First-principles data

compound & space group & system & functional & remark & result & measured \\
\hline
In$_2$S$_3$ & C2/m & - & PBEsol & - & lowest optical phonon at the zone centre (negative if imaginary) 45.91 cm⁻¹ & - \\
CuMoF$_6$ & R-3 & - & PBEsol & without LO-TO splitting & highest zone-center phonon frequency 573 cm-1 & - \\
ordered Ge$_{0.25}$Si$_{0.75}$ & R3m & -0.8% biaxial strain in the (0001) plane & GFN1-xTB (tight binding) & - & energy relative to the unstrained cell 1.594 meV/atom; mean in-plane stress, positive in tension -1.427 GPa & - \\
MgLu$_3$N & Pm-3m & - & TPSS & - & density of states within about 0.2 eV of the Fermi level 1.034 states/eV per atom & - \\
Ti$_5$Te & Cmmm & at 8 GPa & PBEsol & - & lattice constant a 4.262 Å; lattice constant b 12.57 Å; lattice constant c 3.597 Å; density 6.325 g/cm³; mean distance to the nearest neighbour 2.714 Å; shortest distance from Ti to its first shell of neighbours 2.685 Å & - \\
NiPdAu$_2$Sn$_8$ & I4/mmm & - & HSE06 & - & volume 23.3 Å³/atom & - \\
Zn$_4$SeS$_2$Te & Cm & - & PBEsol & - & calculated band gap 0.68 eV & - \\
Si$_4$C$_3$Ge & I-42m & -0.8% uniaxial strain along [001] & HSE06 & - & calculated band gap 0.83 eV & - \\
BaSr$_2$ZnSi$_2$O$_8$ & P-3m1 & -0.75% biaxial strain in the (11-20) plane & PBEsol & - & energy relative to the unstrained cell 1.044 meV/atom; mean in-plane stress, positive in tension -1.740 GPa & - \\
Mg2CdO3 & P-3m1 & - & PBEsol & without LO-TO splitting & highest zone-center phonon frequency 575 cm-1 & - \\
LaSiAl & P63/mmc & - & rVV10 & doubtful & density of states within about 0.2 eV of the Fermi level 0.320 states/eV per atom & - \\
MgHfAu$_2$ & Fm-3m & on the lattice of MgHfPd2 & LDA & - & density of states within about 0.2 eV of the Fermi level 0.445 states/eV per atom; mean Fermi velocity 6.835 10⁵ m/s & - \\
SrAu$_2$Al$_3$ & P6/mmm & - & PBEsol & - & bulk modulus 89 GPa & - \\
lanthanum ruthenium platinum silicide (La2RuPtSi6) & Amm2 & - & r2SCAN & - & formation energy -0.82 eV/atom & - \\
Y3FeSb & Pm-3m & - & HSEsol & without LO-TO splitting & highest zone-center phonon frequency 162 cm-1 & - \\
NaCdPO$_4$ & I-4 & +3% biaxial strain in the (100) plane, other dimensions held & DD-RSH-CAM & - & calculated band gap 7.70 eV & - \\
TiNb$_2$ & P6$_3$/mmc & - & SCAN & - & volume 17.7 Å³/atom & - \\
LaLuCu$_2$O$_2$Se$_2$ & P4mm & +1% biaxial strain in the (100) plane & PBEsol & - & lowest optical phonon at the zone centre (negative if imaginary) 49.26 cm⁻¹ & - \\
RbVBr6 & C2/m & - & N12 & - & volume 36.1 Å³/atom & - \\
CdIn$_2$S$_4$ & I-4 & on the lattice of CdGa2S4 & HSE06@PBE & - & calculated band gap 2.36 eV & unstrained CdIn2S4 (thiospinel, Fd-3m): band gap = 2.3 eV (powder, UV-vis/NIR diffuse reflectance) \\
Cd2SSe & P63mc & - & evGW@r2SCAN & doubtful: differences from other cells or methods may come from unequal k-meshes, smearings or other settings & calculated band gap 1.80 eV & - \\
Hf2ZrCu & P4/mmm & - & SevenNet-0 (machine-learned potential) & - & lowest optical phonon at the zone centre (negative if imaginary) 71.92 cm⁻¹ & - \\
TiAgF6 & P-1 & +0.5% biaxial strain in the (001) plane & HISS & - & net magnetic moment 0.12 μB/atom & - \\
In2GaAlP4 & P3m1 & at 4 GPa & HSE06 & - & lowest optical phonon at the zone centre (negative if imaginary) 46.57 cm⁻¹ & - \\
Ca$_2$Sn$_4$Se$_5$S & Cmmm & - & r2SCAN & - & formation energy -1.05 eV/atom & - \\
Cs2KCo3Se6 & C2/m & +2.4% biaxial strain in the (100) plane & B1WC & - & calculated band gap 1.41 eV & - \\
SrCdOTe & P6$_3$mc & on the lattice of SrZnOTe & HISS & - & calculated smallest direct gap 2.699 eV & - \\
LiFeF6 & R-3 & +5.4% shear strain between [0001] and [11-20] & evGW0@r2SCAN & - & calculated band gap 6.44 eV & - \\
Hf5Zn & P-62m & - & HSE06 & without LO-TO splitting & highest zone-center phonon frequency 160 cm-1 & - \\
MgScPtAu & F-43m & - & optPBE-vdW & without LO-TO splitting & highest zone-center phonon frequency 256 cm-1 & - \\
YGa & Cmcm & - & r2SCAN & - & formation energy -0.78 eV/atom & formation enthalpy = -140 kJ/mol, or -0.74 eV/atom (powder, high-temperature direct synthesis calorimetry) \\
LiCu$_2$VSe$_3$S & Cm & - & HSE06 & - & volume 24.0 Å³/atom & - \\